Simulation summary

| crystal | symmetry | case | functional | remark | result | observed |
|---|---|---|---|---|---|---|
| ordered AlSb0.5P0.5 | P-4m2 | - | HSE06 | doubtful: it includes the strain energy of another functional's geometry | enthalpy of mixing ΔH_mix from the F-43m end members AlP and AlSb 75.00 meV per atom | - |
| Zr4CN3 | Pm-3m | - | PBE | doubtful: it includes the strain energy of another functional's geometry | formation energy from the elements -1.7 eV per atom | - |
| ordered Mg0.5Zn0.5Te | P3m1 | - | r2SCAN | - | cell volume per atom 31 Å^3/atom | - |
| SnSi5 | I-4m2 | +1.5% isotropic strain within the (001) plane | PBEsol | - | energy relative to the unstrained structure 4.225 meV per atom; mean in-plane stress (negative in compression) 2.040 GPa | - |
| ZnAlInSe4 | I-4 | - | mBJ | doubtful | hole eff. mass (directional harmonic avg.) 0.458 m_0 | - |
| rhombohedral Ni3Se2 | R32 | - | PBEsol | - | density 7.632 g cm⁻³; average nearest-neighbor distance 2.339 Å; length of lattice vector a 5.944 Å; c lattice constant 7.126 Å; avg. NN distance at the Se site (6 neighbors) 2.353 Å | density 7.2 g/cm³ (rhombohedral, pycnometer), a = 6.029, c = 7.249 Å (diffraction) |
| K4CdSb2 | R-3m | - | PBEsol | without LO-TO splitting | highest-frequency Γ mode without LO–TO splitting 222 cm-1 | - |
| ordered CuI0.5Cl0.5 | P-4m2 | - | PBEsol | - | polycrystalline shear wave velocity 1.579 km/s; Debye temperature Θ_D from the average sound velocity 188.7 K | - |